compound & space group & theory & remark & result & lab value \\
\hline
monoclinic Gd2O3 & - & r2SCAN meta-GGA & the magnetic order is undecided & largest atomic moment 6.85 μB; magnetisation 0.00 T; lead of parallel spins over the best other order -4 meV per magnetic atom & - \\
monoclinic nickel chromium telluride NiCrTe4 & C2/m, no. 12 & r2SCAN meta-GGA & - & largest atomic moment 2.96 μB; magnetisation 0.00 T; size of the spin polarisation at Fermi level 0.00 %; lead of parallel spins over the best other order -32 meV per magnetic atom & - \\
orthorhombic manganese tantalum selenide MnTa3Se8 & Imm2, no. 44 & r²SCAN+rVV10 & - & largest atomic moment 2.94 μB; magnetisation 0.06 T; size of the spin polarisation at Fermi level 20 %; lead of parallel spins over the best other order -25 meV per magnetic atom & - \\
monoclinic radium magnesium chromium fluoride RaMgCrF7 & P2_1/c, no. 14 & r²SCAN+U & the magnetic order is undecided & largest atomic moment 2.37 μB; magnetisation 0.26 T; lead of parallel spins over the best other order 0.0 meV per magnetic atom & - \\
Heusler Co2HfSn & Fm-3m, no. 225 & r2SCAN meta-GGA & - & largest atomic moment 1.23 μB; magnetisation 0.39 T; size of the spin polarisation at Fermi level 100 %; lead of parallel spins over the best other order 128 meV per magnetic atom & saturation moment per atom 0.5025 μB (polycrystal, SQUID magnetometry) \\
monoclinic palladium chromium selenide Pd2CrSe4 & C2/m, no. 12 & r2SCAN meta-GGA & - & largest atomic moment 2.86 μB; magnetisation 0.00 T; size of the spin polarisation at Fermi level 0.00 %; lead of parallel spins over the best other order -6 meV per magnetic atom & - \\
rhombohedral potassium titanium selenide KTi4Se8 & R-3m, no. 166 & r²SCAN+rVV10 & - & largest atomic moment 0.17 μB; magnetisation 0.02 T; size of the spin polarisation at Fermi level 16 % & - \\
rhombohedral gallium chromium oxide GaCrO3 & R-3, no. 148 & r²SCAN+U & - & largest atomic moment 2.43 μB; magnetisation 0.00 T; lead of parallel spins over the best other order -37 meV per magnetic atom & - \\
Pm5Ag3 & P4/mmm & r2SCAN meta-GGA & 4f moments left out & largest atomic moment 0.27 μB; magnetisation 0.00 T; size of the spin polarisation at Fermi level 0.00 %; lead of parallel spins over the best other order -6 meV per magnetic atom & - \\
CuZn2TeO6 & Ibca & r²SCAN+U & - & largest atomic moment 0.71 μB; magnetisation 0.00 T; lead of parallel spins over the best other order -2 meV per magnetic atom & - \\
orthorhombic magnesium aluminum chromium oxide MgAlCrO4 & Imma, no. 74 & r2SCAN meta-GGA & - & largest atomic moment 2.41 μB; magnetisation 0.00 T; lead of parallel spins over the best other order -23 meV per magnetic atom & - \\
Sc2S & P4/nmm & r2SCAN meta-GGA & - & largest atomic moment 0.18 μB; magnetisation 0.07 T; size of the spin polarisation at Fermi level 11 %; lead of parallel spins over the best other order 13 meV per magnetic atom & - \\